formula & space group & system & functional & remark & result & experiment \\
\hline
CsCl-type CsBr & Pm-3m & - & HSE06 & - & bulk modulus 13 GPa & bulk modulus 16 GPa (cubic, 293 K, polycrystalline average calculated from single-crystal elastic data) \\
zircon-type HoVO$_{4}$ & - & - & HSE06+D3 & 4f levels left out & calculated least direct gap 4.61 eV & band gap 3.79 eV (optical absorption) \\
cubic Laves phase GdPt$_{2}$ & - & - & r²SCAN+rVV10 & - & spin moment of Gd 7.10 μB & - \\
Heusler Co$_{2}$TiSi & - & - & HSE06 & - & volume 11.8 Å³ per atom & - \\
cubic Ba2CoWO6 & Fm-3m & - & PBE+U & - & lattice constant a 8.194 Å & a = 8.108 Å (diffraction) \\
Zn$_{2}$GeO$_{4}$ & R$\bar{3}$, #148 & at the r2SCAN geometry & G0W0@r²SCAN, plus r²SCAN's shift by spin-orbit coupling & - & calculated least direct gap 4.88 eV & band gap 4.68 eV \\
KEuGeS$_{4}$ & P2$_{1}$, #4 & - & vdW-DF-cx & without LO-TO splitting & highest zone-center phonon frequency 399 cm⁻¹ & - \\
211 MAX phase V$_{2}$AlC & - & - & SCAN & - & elastic constant C33 340 GPa; elastic constant C44 158 GPa; elastic constant C66 132 GPa & - \\
UAs$_{2}$ (uranium arsenide) & P4/nmm, #129 & - & PBE+D3 & - & lattice constant a 3.920 Å; lattice constant c 7.936 Å & a = 3.954, c = 8.116 Å (diffraction) \\
BaSm$_{2}$Ti$_{4}$O$_{12}$ (barium samarium titanium oxide) & Pm, #6 & - & revPBE+D3 & - & formation energy -3.16 eV per atom & - \\
cubic FeV$_{2}$O$_{4}$ & - & - & r²SCANh & - & bulk modulus 208 GPa & - \\
matlockite-type SrClF & P4/nmm & - & optB86b-vdW & - & lattice constant a 4.110 Å; lattice constant c 6.960 Å & a = 4.126, c = 6.958 Å \\
bromellite (BeO) & - & - & HSE06 & - & bulk modulus 228 GPa & bulk modulus 224.4 GPa (ground-state structure, not zinc-blende) \\
cristobalite-like BPO$_{4}$ & - & - & BLYP & - & formation energy -2.30 eV per atom & - \\
Ca$_{3}$ZrSi$_{2}$O$_{9}$ & P2$_{1}$/c, #14 & - & PBE & - & volume 13.4 Å³ per atom & volume 13.05 Å³/atom (diffraction) \\
Ba$_{4}$B$_{11}$O$_{20}$F & Cmc2$_{1}$, #36 & - & r2SCAN & - & formation energy -2.89 eV per atom & - \\
chalcopyrite CuAlS$_{2}$ & - & - & PBE0 & - & lattice constant a 5.335 Å; lattice constant c 10.477 Å & a = 5.323 Å \\
Hf$_{3}$Si$_{2}$ (hafnium silicide) & P4/mbm, #127 & - & optB86b-vdW & - & formation energy -0.80 eV per atom & - \\
zircon-type ErVO$_{4}$ & - & - & PBE0 & - & isotropic shear modulus 57.4 GPa; isotropic Young's modulus 152 GPa; isotropic Poisson's ratio 0.326; elastic constant C11 263 GPa; elastic constant C12 51.4 GPa; elastic constant C13 92.5 GPa & C11 256.6 GPa (Brillouin scattering), C12 53 GPa (Brillouin scattering), C13 79 GPa (Brillouin scattering) \\
C15 YbAl$_{2}$ & - & - & OFR2 & - & volume 19.6 Å³ per atom & - \\
ottemannite Sn$_{2}$S$_{3}$ & - & - & PBEsol & - & calculated least direct gap 0.49 eV & - \\
GaSb (gallium antimonide) & - & - & BLYP & - & bulk modulus 36 GPa & bulk modulus 56 GPa (zincblende) \\
ilmenite FeTiO$_{3}$ & R$\bar{3}$, #148 & - & rev-vdW-DF2 & - & volume 10.3 Å³ per atom & volume 10.53 Å³/atom (diffraction) \\
magnetite (Fe$_{3}$O$_{4}$) & - & - & r²SCAN+D3 & D3 may have made this false & formation energy -1.66 eV per atom & formation enthalpy -1117 kJ/mol (cubic, 293 K) \\